Computed values

MACE-MPA-0 (machine-learned potential) gives the rubidium copper gold oxide Rb₂CuAuO₄ (No. 38) a V/N of 22 A^3/atom.
PET-MAD-S 1.6 (machine-learned potential) predicts that intermetallic PdAuAgCu (No. 99) has a V/N of 15 A^3/atom.
PET-OMAD-S (machine-learned potential) gives intermetallic IrCu (No. 12) a V/N of 13 A^3/atom.
PET-OMat-S (machine-learned potential) predicts that intermetallic Pt₅Ni (No. 189) has a V/N of 15 A^3/atom.
HSE06 predicts that Cd3 Mg1 S2 Se4 Zn2 (No. 8) has a V/N of 25 A^3/atom.
r2SCAN gives Ge1 O4 Zr1 (No. 141) a V/N of 12 A^3/atom. When Ge1 O4 Zr1 (I41/a) is measured, the volume is 10.41 Å³/atom (diffraction).
PET-OMat-S (machine-learned potential) predicts that Ge1 S2 Sc6 Te3 (No. 5) has a V/N of 22 A^3/atom.
PBEsol predicts that intermetallic W₄ReMo₃Sn₄ (No. 38) has a V/N of 18 A^3/atom.
rVV10 gives P1 S4 Sc1 (No. 2) a V/N of 22 A^3/atom.
r2SCAN predicts that intermetallic Ti₃PdNi₂ (No. 123) has a V/N of 14 A^3/atom.
r2SCAN gives intermetallic BaAg₂Al (No. 166) a V/N of 27 A^3/atom.
PBEsol predicts that At3 Cs1 K2 (No. 164) has a V/N of 50 A^3/atom.
PBEsol gives ordered Cd₀.₅Zn₀.₅SiAs₂ (No. 82) a V/N of 22 A^3/atom.
PET-OMat-S (machine-learned potential) gives Hf2 Ir3 Ru3 Sc3 Zr1 (No. 44) a V/N of 17 A^3/atom.
PET-OMat-S (machine-learned potential) predicts that VHg2Ga (P4/mmm) has a V/N of 19 A^3/atom.
r2SCAN gives B1 P2 Ti6 (No. 189) a V/N of 14 A^3/atom.
rev-vdW-DF2 predicts that PdPtSe2O6 (P-1) has a V/N of 15 A^3/atom.
r2SCAN+D4 gives CuAgAl2O4 (P2/m) a V/N of 10 A^3/atom.
r2SCAN predicts that intermetallic Co₅Ni (No. 189) has a V/N of 11 A^3/atom.
PBEsol gives the barium strontium zinc oxide BaSr₂Zn₃O₆ (No. 5) a V/N of 15 A^3/atom.
PET-OMAD-S (machine-learned potential) gives the calcium silver copper nitride Ca₄AgCuN₂ (No. 38) a V/N of 19 A^3/atom.
PBEsol gives infinite-layer BaCuO₂ a V/N of 15 A^3/atom.
PET-OMat-S (machine-learned potential) predicts that intermetallic Zr₂CrTi₃ (No. 194) has a V/N of 18 A^3/atom.
r2SCAN gives intermetallic NiPt₇Cu (No. 44) a V/N of 14 A^3/atom.
HSE06 gives Nb6CuAs2 (P-62m) a V/N of 17 A^3/atom.
SevenNet-l3i5 (machine-learned potential) predicts that the cadmium strontium calcium oxide CdSrCa₃O₅ (No. 8) has a V/N of 15 A^3/atom.
PBEsol gives As1 O6 Pt1 Tl1 (No. 149) a V/N of 12 A^3/atom.
rev-vdW-DF2 predicts that WMoSTe3 (Pm) has a V/N of 24 A^3/atom.
r2SCAN predicts that intermetallic Zr₃PtPd₂Al₃ (No. 189) has a V/N of 18 A^3/atom.
SevenNet-l3i5 (machine-learned potential) predicts that intermetallic Zr₄Ni₄LiAg (No. 83) has a V/N of 17 A^3/atom.
HSE06 gives the yttrium silver selenide YAgSe₂ (No. 113) a V/N of 25 A^3/atom.
MACE-MPA-0 (machine-learned potential) predicts that Ag2 O6 Te1 Zn2 (No. 12) has a V/N of 15 A^3/atom.